First-principles data

Crystal, Symmetry, Functional, Result, experiment
Ba2CuSn2F14, No. 15, DFT (r2SCAN), magnetization 0.040 T, -
DyCo3Ga2, No. 191, DFT (r2SCAN), formation enthalpy -0.33 eV atom⁻¹, -
La2Cu2O5, C2/c, r²SCAN+U, volume 13.0 Å³/atom, "La2Cu2O5 (Pbam): volume 12.52 Å³/atom (296 K, diffraction)"
ordered HfSb0.5As0.5, No. 160, DFT (r2SCAN), minimum Hf–As interatomic distance 2.64 Å; minimum Hf–Sb interatomic distance 2.92 Å, -
Ni7InSb2, No. 139, DFT (r2SCAN), "resistivity × MFP, worst axis 16.0 ×10⁻¹⁶ Ω m²", -
KCaCrF6, No. 163, r²SCAN+U, m(Cr) 2.41 Bohr magnetons, -
CaMg4Zn2, No. 136, DFT (r2SCAN), shear modulus of elasticity 20.5 GPa; modulus of elasticity 53.0 GPa; negative ratio of transverse to axial strain 0.29; volumetric mass density 2.85 g/cc; bulk modulus 42.0 GPa; universal anisotropy index A^U 0.60, -
C14H11NO, No. 4, r²SCAN+rVV10, per-atom electron population of the occupied C(2p) states 2.8; mean energy of the filled carbon 2p states measured from the valence band edge -4.77 eV; per-atom electron population of the occupied H(1s) states 0.7; mean energy of the filled hydrogen 1s states measured from the valence band edge -5.90 eV; per-atom electron population of the occupied O(2p) states 4.7; mean energy of the filled oxygen 2p states measured from the valence band edge -4.87 eV, -
Ge2Sb2Se5, P-3m1, hybrid DFT (HSE06), computed band-gap energy (incl. SOC) 0.00 eV, -
TlAsClF3, P-1, DFT (r2SCAN), energy above hull (E_hull) 0.0 meV/atom; atomization energy per atom 3.39 eV atom⁻¹; volumetric mass density 4.88 g/cc; E_form (SOC) -1.874 eV atom⁻¹, -
AuCrSe4, No. 10, DFT (r2SCAN), abs(m_spin) on Cr (SOC) 2.91 Bohr magnetons, -
GdCu4Al8, I4/mmm, DFT (r2SCAN), d ln M/d ln V 0.02; bulk modulus 113 GPa, -
Mg5Pd3, No. 140, DFT (r2SCAN), spectral position of the reflectivity minimum 430 nm; reflectivity at the dip wavelength 52 %, -
Ba2SnSbAs, No. 11, r²SCAN+rVV10, ∂E_g/∂p 39.7 meV/GPa; computed derivative of the band gap with respect to ln V -1.18 eV; computed V(∂E_g^dir/∂V) -1.12 eV; bulk modulus 29.7 GPa, -
BaPt3Ga2, No. 191, DFT (r2SCAN), minimum Pt–Ga interatomic distance 2.59 Å; minimum Ba–Ga interatomic distance 3.34 Å, -
Pt2InBi, No. 187, DFT (r2SCAN), optical absorption per unit volume of a small spherical particle in water between 400 and 700 nm 15 μm²/μm³; optical absorption per unit volume of a small spherical particle in water between 700 and 1350 nm 4.9 μm²/μm³, -